First-principles data

compound & space group & case & method & remark & result & experiment \\
\hline
tetragonal ordered Mg0.75Zn0.25O & P4/mmm, tetragonal & -0.8% biaxial strain in the (001) plane & DFT-PBEsol & - & shear modulus (Hill average) 112.5 GPa; Young's modulus (Hill average) 277.3 GPa; elastic constant C11 344.2 GPa; elastic constant C12 78.91 GPa; elastic constant C13 108.4 GPa & - \\
cubic boron arsenide & - & - & DFT-PBEsol & - & theoretical band gap 1.08 eV & band gap = 1.82 eV (zincblende) \\
B2 RuGa & - & - & PW91 & - & density of states within about 0.2 eV of the Fermi level 0.934 states/eV per atom; mean Fermi velocity 4.657 10⁵ m/s & - \\
cubic ordered PbTe0.75Se0.25 & Pm-3m, cubic & - & DFT-PBEsol & - & energy of formation -0.39 eV per atom & - \\
zinc-blende GaSb & F-43m & - & SevenNet-0 (machine-learned potential) & - & volume 30.0 Å³ per atom & - \\
Na2IBr & P4/mmm & - & PET-OMAD-S (machine-learned potential) & - & transverse speed of sound in a polycrystal 1.697 km/s; elastic Debye temperature 181.4 K & - \\
hexagonal SrAgP & P63/mmc, hexagonal & - & DFT-PBEsol & without LO-TO splitting & top optical phonon 251 cm⁻¹ & - \\
cubic ordered K0.25Na0.75F & Pm-3m, cubic & - & WC & - & theoretical band gap 5.65 eV & - \\
tetragonal InAl2NAs2 & I-4m2, tetragonal & +1% biaxial strain in the (001) plane & DFT-HSE06 & - & theoretical smallest direct gap 0.477 eV & - \\
cubic Li3AgBr4 & Pm-3m, cubic & - & PET-OMAD-S (machine-learned potential) & - & transverse speed of sound in a polycrystal 1.831 km/s; elastic Debye temperature 220.6 K & - \\
cubic TiWIrAl & F-43m, cubic & - & optB88-vdW & - & energy of formation -0.35 eV per atom & - \\
AlB2-type zirconium diboride & - & - & DFT-PBEsol & - & bulk modulus 251 GPa & bulk modulus = 215 GPa (AlB2 type) \\
stishovite (silica) & - & - & DFT-PBEsol & - & hole mass (harmonic mean over directions) 1.229 m_e; shear modulus (Hill average) 209.8 GPa; Young's modulus (Hill average) 508.0 GPa; elastic constant C11 420.1 GPa; elastic constant C12 196.9 GPa & shear modulus = 220 GPa (ultrasonic sound velocities), Young's modulus = 536.2 GPa (stishovite), C11 = 453 GPa (stishovite (rutile structure), 298 K), C12 = 211 GPa (stishovite (rutile structure), 298 K) \\
hexagonal close-packed osmium & - & - & DFT-PBEsol & - & density 22.71 g/cm³; mean distance to the nearest neighbour 2.670 Å; lattice constant a 2.730 Å; lattice constant c 4.311 Å; mean distance from the Os site to its 12 nearest neighbours 2.700 Å & density = 22.58 g/cm³ (hexagonal, 293 K), a = 2.734, c = 4.32 Å (hcp) \\
chernovite (yttrium arsenate) & - & - & DFT-PBE & - & energy of formation -2.35 eV per atom & - \\
cubic ordered CsI0.75Cl0.25 & Im-3m, cubic & - & DFT (LDA) & - & mean electronic relative permittivity 3.557; long-wavelength refractive index (mean over directions) 1.886; birefringence (extraordinary less ordinary index) 0.000 & - \\
wurtzite ZnS & P63mc & - & DFT-PBE & - & theoretical band gap 2.30 eV & band gap = 3.91 eV (2H, 2 K, gap at Gamma) \\
tetragonal MgCd2Te3 & I-4m2, tetragonal & - & DFT-PBEsol & - & lattice constant a 4.593 Å; lattice constant c 19.31 Å; density 5.152 g/cm³; mean distance to the nearest neighbour 2.799 Å & - \\
TiAl3-type NbGa3 & - & on the lattice of NbAl3 & DFT-PBEsol & - & resistivity at 300 K 24.7 μΩ cm & - \\
alpha-tin & - & - & r2SCAN+rVV10 & - & density of states within about 0.2 eV of the Fermi level 0.028 states/eV per atom & - \\
trigonal NbSiC2 & P3m1, trigonal & - & DFT (LDA) & - & mean Fermi velocity 3.057 10⁵ m/s & - \\
cubic Ba2RuTaO6 & Fm-3m, cubic & - & MACE-MPA-0 (machine-learned potential) & without LO-TO splitting & top optical phonon 721 cm⁻¹ & - \\
tetragonal ordered Al0.5Ga0.5P & P-4m2, tetragonal & - & DFT-PBEsol & - & volume 20.3 Å³ per atom & - \\
cubic ordered Sn0.875Ge0.125 & P-43m, cubic & - & DFT-PBEsol & - & theoretical band gap 0.00 eV & - \\